Crystal & Space group & Case & measured & Method & Remark & Result \\
\hline
NiCu4 & I4/m & - & - & mBEEF & - & mean atomic volume 11.2 Å^3/atom \\
ZnGa$_{2}$ZrN$_{4}$ & I-4 & - & - & DFT-HSE06 & - & lowest optical phonon frequency at Γ (imaginary shown as negative) 173.7 cm-1 \\
Sn$_{4}$GeSe$_{5}$ & I4 & - & - & DFT-r2SCAN & - & electron effective mass m* 0.19 m_0 \\
Li3PS4 & P-43m & - & - & DFT-r2SCAN & - & mean atomic volume 26.5 Å^3/atom \\
In$_{4}$P$_{3}$As & P3m1 & - & - & PBEsol+D3 & - & elastic tensor component C$_{13}$ 37.95 GPa; elastic tensor component C$_{33}$ 131.3 GPa; elastic tensor component C$_{44}$ 24.07 GPa; Poisson's ratio (Voigt–Reuss–Hill average) 0.306; empirical Vickers hardness estimate 4.492 GPa; polycrystalline P-wave velocity 4.609 km/s \\
Cd2SnPbBi4 & I-4 & - & - & SCAN & doubtful: it includes the strain energy of another functional's geometry & alloy formation enthalpy from the I-42d parent compounds CdSnBi$_{2}$ and CdPbBi$_{2}$ -0.499 meV atom⁻¹ \\
Sc$_{3}$BiSe$_{4}$Te$_{2}$ & Cm & - & - & r2SCAN+rVV10 & - & ⟨d$_{NN}$⟩ (Sc site, 6-fold coordination) 2.788 Å \\
YV$_{2}$Ge$_{2}$ & I4/mmm & - & - & rSCAN & - & mean atomic volume 17.3 Å^3/atom \\
W2AuPd3 & Pmm2 & +2.4% uniaxial strain along [001], other dimensions held & - & DFT-r2SCAN & - & computed band gap 0.00 eV \\
SiO2 & Ima2 & - & SiO2 (P3121): volume = 12.58 Å³/atom (diffraction) & CAM-B3LYP & - & mean atomic volume 18.3 Å^3/atom \\
Ti$_{2}$ZrC & C2/m & - & - & revTPSS & doubtful & ⟨v$_{F}$⟩ 2.259 10⁵ m/s \\
MgHg$_{5}$Se$_{4}$Te$_{2}$ & P3m1 & under biaxial strain of -1% in the (0001) plane & - & DFT-r2SCAN & - & unit-cell parameter a 4.398 Å; unit-cell parameter c 21.98 Å; crystal density 7.209 g/cm^3; mean nearest-neighbor separation 2.685 Å; smallest first-neighbour distance of tellurium 2.786 Å; distance from Te to its farthest first-shell neighbor 2.839 Å \\